First-principles data

Q: What does PET-OMat-S (machine-learned potential) give for CaRhGeSi2 (I4mm)?
A: The E_f is -0.58 eV atom⁻¹.

Q: What does MACE-MPA-0 (machine-learned potential) give for Sn2GePb7 (R3m)?
A: The Voigt–Reuss–Hill shear modulus is 6.66 GPa, the modulus of elasticity (Hill average) is 18.56 GPa, the elastic stiffness constant C11 is 39.34 GPa, the elastic stiffness constant C12 is 24.50 GPa, the elastic stiffness constant C13 is 23.35 GPa and the elastic stiffness constant C33 is 37.72 GPa.

Task: estimate the mBEEF result for LaMg4Si3 (P4/mmm).
Answer: atomic volume 21.0 Å³ per atom

Task: estimate the r2SCAN result for F6MnRb2V (Fm-3m).
Answer: largest atomic spin magnetic moment 4.413 Bohr magnetons

Task: estimate the WC result for GaSH (P-6m2).
Answer: theoretical band gap 0.00 eV

Task: estimate the r2SCAN result for tetragonal silver indium diselenide.
Answer: theoretical minimum direct band gap 0.394 eV
When it is measured, the band gap is 1.2 eV (chalcopyrite, 298 K).

Q: What does PET-OMAD-S (machine-learned potential) give for AuSbO4 (C2/c)?
A: The Voigt–Reuss–Hill shear modulus is 26.19 GPa, the modulus of elasticity (Hill average) is 65.67 GPa, the Voigt-Reuss-Hill Poisson ratio ν_VRH is 0.254, the vL (polycrystal) is 3.522 km s⁻¹, the transverse wave speed cT in a polycrystalline solid is 2.023 km s⁻¹ and the ΘD (elastic) is 262.5 K.

Q: What does HSE06 give for Mg3Zr (P4/mmm) (remark: doubtful: it includes the strain energy of another functional's geometry)?
A: The E_f is 0.02 eV atom⁻¹.

Q: What does r2SCAN give for Rb2ZrCl2Br4 (C2/m)?
A: The minimum first-shell distance around Br is 2.645 angstrom and the distance from Br to its farthest first-shell neighbor is 2.645 angstrom.

Task: estimate the GW (G0W0@HSE06) result for AgGaS2 (C2/m).
Answer: theoretical band gap 1.99 eV
Experimentally, AgGaS2 (I-42d) has a band gap of 2.56 eV.

Q: What does DD-r2SCANH+SOC give for BaILuO6 (P312) ((0001) biaxial strain, ε∥ = +3%, ε⊥ = 0)?
A: The theoretical band gap is 5.66 eV.

Task: estimate the HSE06 result for Hf2Mn3Ga (R-3m) (+1% biaxial strain in the (0001) plane) (remark: without LO-TO splitting).
Answer: highest Γ-point phonon frequency 332 cm-1

Q: What does N12 give for ordered LiMg0.5Zn0.5H3 (R3) (under 12 GPa)?
A: The lowest zone-center optical phonon frequency (negative if imaginary) is 167.9 cm-1, the average ε∞ is 5.022, the n∞ (orientational average) is 2.241 and the optical birefringence (extraordinary minus ordinary) is 0.027.

Task: estimate the LAK result for BeCdSeTe (P3m1) (remark: doubtful: it includes the strain energy of another functional's geometry).
Answer: E_f -0.52 eV atom⁻¹

Q: What does LDA give for STeTi (P-6m2)?
A: The density of states within about 0.2 eV of the Fermi energy is 0.845 states/eV per atom and the largest atomic spin magnetic moment is 0.000 Bohr magnetons.

Q: What does r2SCAN+rVV10 give for B33 NiTi (Cmcm) (-1% biaxial strain in the (001) plane)?
A: The density of states within about 0.2 eV of the Fermi energy is 0.484 states/eV per atom, the mean magnitude of the group velocity on the Fermi surface is 2.603 10⁵ m/s, the ΔE vs. the undeformed cell is 1.544 meV atom⁻¹ and the avg. in-plane stress (+ = tension) is -2.074 GPa.

Q: What does LDA (VWN) give for YHfB4 (P6/mmm)?
A: The density of states within about 0.2 eV of the Fermi energy is 0.229 states/eV per atom.

Task: estimate the r2SCAN result for CrNi8V (P4/m) ((001) plane strained biaxially by +2.4%).
Answer: atomic volume 10.8 Å³ per atom

Q: What does mBEEF give for Hg4Se5Sn (I4/mmm)?
A: The density of states within about 0.2 eV of the Fermi energy is 0.268 states/eV per atom.

Q: What does PET-MAD-S 1.6 (machine-learned potential) give for GeSSc (P4/nmm)?
A: The bulk modulus K is 99 GPa.

Task: estimate the HISS result for Ag2Ti (P4/nmm) (remark: doubtful).
Answer: density of states within about 0.2 eV of the Fermi energy 0.309 states/eV per atom

Task: estimate the PBEsol result for TlHSnF6 (P1).
Answer: bulk modulus K 8 GPa

Q: What does PBEsol give for MoPd4 (I4/m) (+3% biaxial strain in the (001) plane)?
A: The atomic volume is 14.8 Å³ per atom.

Task: estimate the HSE06 result for B20 nickel monosilicide (-1.2% axial strain in the [001] direction).
Answer: theoretical band gap 0.00 eV
Measurements on unstrained NiSi (Pnma) find a band gap of 0 eV (a metal, no gap).